C6H6CdCl2N4 (P21/c): calculated and measured properties

Volume. Calculations give 11.82 Å³/atom with r2SCAN+rVV10. Measurements give 12.27 Å³/atom (296 K, diffraction).